Simulation summary

According to r²SCAN+U+rVV10, rhombohedral InVBr$_{3}$ (R$\bar{3}$c) has a highest magnetic moment on any atom of 2.58 μ_B, a μ_0M_s of 0.00 T and a lowest energy among non-FM spin configurations, referenced to FM of -16 meV per magnetic atom.
According to r2SCAN, Ca2UF7 (Immm) (remark: the magnetic order is undecided) has a highest magnetic moment on any atom of 2.54 μ_B, a μ_0M_s of 0.26 T and a lowest energy among non-FM spin configurations, referenced to FM of 0.0 meV per magnetic atom.
According to r2SCAN, hexagonal LiPt$_{2}$ (P6$_{3}$/mmc) has a highest magnetic moment on any atom of 0.17 μ_B, a μ_0M_s of 0.06 T, a spin polarization ratio at the Fermi energy (absolute value) of 15 % and a lowest energy among non-FM spin configurations, referenced to FM of 1 meV per magnetic atom.
According to r²SCAN+rVV10, RbMnH3 (Pm-3m) has a highest magnetic moment on any atom of 3.86 μ_B, a μ_0M_s of 0.00 T and a lowest energy among non-FM spin configurations, referenced to FM of -102 meV per magnetic atom.
At the PBE level, ZrFe6Sn6 (P6/mmm) shows a highest magnetic moment on any atom of 2.34 μ_B, a μ_0M_s of 0.00 T, a spin polarization ratio at the Fermi energy (absolute value) of 0.0 % and a lowest energy among non-FM spin configurations, referenced to FM of -34 meV per magnetic atom.
According to r²SCAN+U, Ra3CoO5 (I4/mcm) has a highest magnetic moment on any atom of 2.95 μ_B, a μ_0M_s of 0.00 T and a lowest energy among non-FM spin configurations, referenced to FM of -1.3 meV per magnetic atom.
According to r²SCAN+U+rVV10, orthorhombic Cs$_{2}$V$_{2}$HCl$_{5}$ (Amm2) has a highest magnetic moment on any atom of 1.95 μ_B and a μ_0M_s of 0.00 T.
According to r2SCAN, orthorhombic Cs$_{2}$NaFeAs$_{2}$ (Ibam) has a highest magnetic moment on any atom of 3.37 μ_B, a μ_0M_s of 0.00 T and a lowest energy among non-FM spin configurations, referenced to FM of -404 meV per magnetic atom.
According to r2SCAN, Li4CuTeO6 (C2/m) has a highest magnetic moment on any atom of 0.65 μ_B, a μ_0M_s of 0.00 T and a lowest energy among non-FM spin configurations, referenced to FM of -25.1 meV per magnetic atom.
At the r2SCAN level, Li4Mn2Sb3 (Imm2) shows a highest magnetic moment on any atom of 4.30 μ_B, a μ_0M_s of 0.52 T, a spin polarization ratio at the Fermi energy (absolute value) of 100 % and a lowest energy among non-FM spin configurations, referenced to FM of 44 meV per magnetic atom.
At the PBE level, CsCl-type LaHg (Pm$\bar{3}$m) shows a highest magnetic moment on any atom of 0.17 μ_B, a μ_0M_s of 0.07 T, a spin polarization ratio at the Fermi energy (absolute value) of 38 % and a lowest energy among non-FM spin configurations, referenced to FM of 11 meV per magnetic atom.
According to r²SCAN+U, rhombohedral CoFeO$_{3}$ (R3c) has a highest magnetic moment on any atom of 3.89 μ_B, a μ_0M_s of 0.00 T and a lowest energy among non-FM spin configurations, referenced to FM of -141 meV per magnetic atom.
According to r²SCAN+rVV10, RbMn2SbTe (I4mm) has a highest magnetic moment on any atom of 4.17 μ_B, a μ_0M_s of 0.00 T and a lowest energy among non-FM spin configurations, referenced to FM of -339 meV per magnetic atom.
According to r2SCAN, cubic Ba$_{2}$YbNbO$_{6}$ (Fm$\bar{3}$m) (remark: the magnetic order is undecided) has a highest magnetic moment on any atom of 0.94 μ_B, a μ_0M_s of 0.08 T and a lowest energy among non-FM spin configurations, referenced to FM of 0.0 meV per magnetic atom.
At the r²SCAN+U level, NaV2SiO6 (C2) shows a highest magnetic moment on any atom of 1.54 μ_B, a μ_0M_s of 0.31 T and a lowest energy among non-FM spin configurations, referenced to FM of 14 meV per magnetic atom.
According to PBE, monoclinic NaMn$_{2}$F$_{6}$ (C2/m) has a highest magnetic moment on any atom of 3.66 μ_B, a μ_0M_s of 0.82 T and a lowest energy among non-FM spin configurations, referenced to FM of 0.0 meV per magnetic atom.
At the r2SCAN level, tetragonal CeNi$_{9}$Si$_{4}$ (I4/mcm) shows a highest magnetic moment on any atom of 0.60 μ_B, a μ_0M_s of 0.00 T, a spin polarization ratio at the Fermi energy (absolute value) of 0.0 % and a lowest energy among non-FM spin configurations, referenced to FM of -7 meV per magnetic atom.
At the r²SCAN+U+rVV10 level, rhombohedral FeF3 (R-3c) shows a highest magnetic moment on any atom of 4.08 μ_B, a μ_0M_s of 0.00 T and a lowest energy among non-FM spin configurations, referenced to FM of -127 meV per magnetic atom. As measured, FeF3 (R-3c) has an ordered moment of 4.45 μB (rhombohedral, for Fe, neutron diffraction) and a saturation magnetisation of 0.004 T (300 K).
At the r2SCAN level, cubic GdIr (Fm$\bar{3}$m) shows a highest magnetic moment on any atom of 6.99 μ_B, a μ_0M_s of 1.77 T, a spin polarization ratio at the Fermi energy (absolute value) of 46 % and a lowest energy among non-FM spin configurations, referenced to FM of 2 meV per magnetic atom.
According to r²SCAN+U, orthorhombic LiMn$_{2}$O$_{4}$ (Pmn2$_{1}$) has a highest magnetic moment on any atom of 3.25 μ_B, a μ_0M_s of 1.19 T, a spin polarization ratio at the Fermi energy (absolute value) of 100 % and a lowest energy among non-FM spin configurations, referenced to FM of 28 meV per magnetic atom.
At the r²SCAN+rVV10 level, hexagonal KNiBr$_{3}$ (P6$_{3}$/mmc) shows a highest magnetic moment on any atom of 1.52 μ_B, a μ_0M_s of 0.00 T and a lowest energy among non-FM spin configurations, referenced to FM of -18 meV per magnetic atom.
At the r²SCAN+rVV10 level, tetragonal SrMnAsF (P4/nmm) shows a highest magnetic moment on any atom of 3.90 μ_B, a μ_0M_s of 0.00 T and a lowest energy among non-FM spin configurations, referenced to FM of -491 meV per magnetic atom.
According to r²SCAN+rVV10, triclinic Na$_{2}$ReCl$_{6}$ (P$\bar{1}$) has a highest magnetic moment on any atom of 1.14 μ_B, a μ_0M_s of 0.00 T and a lowest energy among non-FM spin configurations, referenced to FM of -108 meV per magnetic atom.
At the r2SCAN level, rhombohedral Cr$_{2}$Se$_{3}$ shows a highest magnetic moment on any atom of 3.02 μ_B, a μ_0M_s of 0.68 T, a spin polarization ratio at the Fermi energy (absolute value) of 100 % and a lowest energy among non-FM spin configurations, referenced to FM of 17 meV per magnetic atom. Experimentally, it has an ordered moment of 2.6 μB (for Cr, 6.5 K, quoted from the magnetic structure study of Adachi et al.).